DFT results

When unstrained TiSe2O6 (P21/c) is measured, the volume is 13.75 Å³/atom (diffraction). monoclinic TiSe2O6 (P21/c, No. 14) (-1.5% (100) biaxial strain) was studied in r²SCAN+D3(BJ)-ATM, where its volume equals 13.6 Å³ per atom. β-indium monoselenide (P63/mmc, No. 194) (under 2 GPa) was studied in PBE+D4, where its volume equals 28.0 Å³ per atom. monoclinic Pt2TeSe3 (P2/m, No. 10) (-1% (001) biaxial strain) was studied in PBE+D3(BJ) (remark: doubtful: it relaxed to a cell whose proportions differ from the given one's by over 8%), where its volume equals 20.8 Å³ per atom. Within DFT-PBE, orthorhombic PdPt3Fe4 (Cmmm, No. 65) (+0.5% (010) biaxial strain) is found to have a volume of 14.0 Å³ per atom.